DFT results

| formula | space group | method | result | measured |
|---|---|---|---|---|
| CaO | - | DFT-LDA | unit cell dimension a 4.708 Å | a = 4.8 Å (sodium chloride structure, 298 K) |
| layered perovskite Ti<sub>2</sub>La<sub>2</sub>O<sub>7</sub> | P2<sub>1</sub>, #4 | GGA-PBEsol | unit cell dimension a 7.738 Å; lattice parameter b 5.515 Å; cell parameter along the c axis 13.015 Å; angle β between lattice vectors a and c 98.58 deg | a = 7.81, b = 5.55, c = 13.02 Å (X-ray diffraction, on the paper's own axes) |
| lacunar spinel V<sub>4</sub>AlS<sub>8</sub> | F-43m, #216 | revPBE | unit cell dimension a 9.801 Å | a = 9.656 Å (X-ray powder diffraction) |
| GaAs | - | RPBE | unit cell dimension a 5.805 Å | a = 5.65 Å (unstrained) |
| CdTe | - | r2SCAN+D4 | unit cell dimension a 6.532 Å | a = 6.481 Å (zincblende, 300 K) |
| C14 Os<sub>2</sub>La | - | MS2 | unit cell dimension a 5.311 Å; cell parameter along the c axis 9.162 Å | a = 5.419, c = 9.083 Å (MgZn2 type (C14)) |
| ThOS | P4/nmm, #129 | GGA-PBEsol | unit cell dimension a 3.936 Å; cell parameter along the c axis 6.695 Å | a = 3.963, c = 6.746 Å (PbFCl type) |
| AgZr<sub>2</sub> | I4/mmm, #139 | r2SCAN-L | unit cell dimension a 3.265 Å; cell parameter along the c axis 12.096 Å | a = 3.246, c = 12.004 Å (MoSi2 type) |
| CoF2 | P42/mnm | PBE+U | unit cell dimension a 4.779 Å; cell parameter along the c axis 3.223 Å | a = 4.7, c = 3.18 Å (rutile) |
| HgCl2 | Pnma | r²SCAN | unit cell dimension a 12.879 Å; lattice parameter b 6.023 Å; cell parameter along the c axis 4.357 Å | a = 12.735, b = 5.963, c = 4.325 Å (diffraction, on the paper's own axes) |
| Tl4PbTe3 | I4/mcm | r2SCAN+rVV10 | unit cell dimension a 8.870 Å; cell parameter along the c axis 13.137 Å | a = 8.841, c = 13.056 Å (tetragonal, X-ray diffraction) |
| alpha-La<sub>2</sub>S<sub>3</sub> | - | HSEsol | unit cell dimension a 7.514 Å; lattice parameter b 4.118 Å; cell parameter along the c axis 15.709 Å | a = 7.66, b = 4.22, c = 15.95 Å (diffraction, on the paper's own axes) |